Computed values

Task: estimate the RPBE result for BiIn$_{2}$Te$_{3}$ (P-3m1) (remark: +0.25 eV on another face).
Answer: adsorption energy of atomic hydrogen at the GGA-RPBE level 0.46 eV

Q: What does r²SCAN give for cubic zirconium pyrophosphate (Pa-3)?
A: The density ρ is 2.90 g cm⁻³, the ΔE vs. competing phases is 18 meV atom⁻¹ and the cohesive energy is 6.08 eV per atom.
Experiment gives it a density of 3.135 g/cm³ (cubic).

Task: estimate the r²SCAN result for the (10-17) surface of Pt9Ag17Si (R3m).
Answer: surface energy γ 1.23 J/m^2

Task: estimate the r²SCAN result for a BaZn$_{12}$(1 1 0) slab (I4/mmm) (remark: on the BaZn2 side of (110), O next to Ba, H to Ba and Zn).
Answer: H$_{2}$O dissociated-state energy with the fragments next to each other (r2SCAN meta-GGA) -1.07 eV

Q: What does r2SCAN+rVV10 give for hexaiodobenzene (C$_{6}$I$_{6}$)?
A: The net magnetization is 0.00 μ_B/atom.

Q: What does r²SCAN give for Zr$_{6}$N$_{5}$ (C2/m)?
A: The orientationally averaged coefficient of linear thermal expansion α$_{L}$ at 300 K from fully quasiharmonic r²SCAN calculations is 6.6 10⁻⁶/K and the proportion of the positive part of the thermal expansion coefficient α at 300 K cancelled by phonons with Grüneisen parameter γ < 0, from the r2SCAN functional is 0.00 %.

Task: estimate the r2SCAN+U result for Bi$_{2}$FeGaO$_{6}$ (P1).
Answer: mean atomic volume 13.4 Å3/atom

Task: estimate the r2SCANh result for Ba$_{8}$Pt$_{8}$Te$_{8}$SeO$_{47}$ (P1).
Answer: mean atomic volume 15.5 Å3/atom

Q: What does r²SCAN give for Mg$_{2}$In$_{2}$Te$_{5}$ (C2)?
A: The ΔE$_{f}$ is -0.71 eV per atom.

Q: What does r²SCAN give for SmNiP (P63/mmc)?
A: The density ρ is 7.51 g cm⁻³, the ΔE vs. competing phases is 7 meV atom⁻¹ and the Fermi-level density of states is 0.57 per eV per atom.

Q: What does r²SCAN give for the (11-1) surface of Cu2Ga2Te3S (C2)?
A: The surface energy γ is 0.37 J/m^2.

Task: estimate the GGA-PBEsol result for Ta$_{44}$MnB$_{90}$ (C2/m).
Answer: mean atomic volume 9.0 Å3/atom

Q: What does r2SCAN+U give for CrVO4-type titanium(III) phosphate?
A: The density ρ is 3.50 g cm⁻³ and the ΔE vs. competing phases is -45 meV atom⁻¹.

Task: estimate the r²SCAN result for Zr$_{3}$C$_{2}$H (P-3m1).
Answer: density ρ 6.37 g cm⁻³, ΔE vs. competing phases 79 meV atom⁻¹, cohesive energy 6.61 eV per atom and Fermi-level density of states 0.38 per eV per atom

Q: What does r²SCAN give for SrMg$_{9}$Ag$_{2}$ (I4$_{1}$/amd)?
A: The bulk modulus B$_{0}$ is 41 GPa.

Task: estimate the r2SCAN+rVV10 result for CaY3 (P-6m2).
Answer: mean atomic volume 34.9 Å3/atom

Q: What does r2SCAN+rVV10 give for ordered LiTe$_{0.5}$S$_{1.5}$ (P2$_{1}$/c)?
A: The bulk modulus B$_{0}$ is 29 GPa.

Task: estimate the HSE result for cubic zirconium oxysulfide.
Answer: theoretical VBM–CBM gap 3.52 eV

Task: estimate the r²SCAN result for a CsYCdSe$_{3}$(1 3 0) slab (Cmcm).
Answer: surface energy γ 0.32 J/m^2

Task: estimate the r2SCAN+U result for Sr4V4O11 (Pm).
Answer: bulk modulus B$_{0}$ 143 GPa

Q: What does r2SCAN+rVV10 give for an alpha-mercury(20-25) slab?
A: The work function Φ is 4.41 eV.
As measured, Hg (solid, R-3m) has a work function of 4.49 eV (83 to 234 K, photoelectric threshold).

Task: estimate the HSE result for CdZnSe2 (I-42d).
Answer: theoretical VBM–CBM gap 1.90 eV
Measurements on CdZnSe2 (alloy, F-43m) find a band gap of 2.1 eV (experimental value quoted from Adachi's 2009 compilation).

Task: estimate the r²SCAN result for an ordered PbTe$_{0.5}$Se$_{0.5}$(10-11) slab (R-3m).
Answer: surface energy γ 0.31 J/m^2

Q: What does r²SCAN give for Sc3Ru4Al (Pmmm)?
A: The density ρ is 7.57 g cm⁻³, the ΔE vs. competing phases is 11 meV atom⁻¹, the cohesive energy is 5.69 eV per atom and the Fermi-level density of states is 0.79 per eV per atom.